First-principles data

[MACE-MPA-0 (machine-learned potential)] SrSnNb₂O₆ [P4/mmm]: volume = 13.7 A^3/atom
[PBEsol] iron(II) tantalate [P4₂/mnm], FM state: volume = 11.5 A^3/atom [experiment: FeTa2O6 (P42/mnm): volume 11.58 Å³/atom (diffraction)]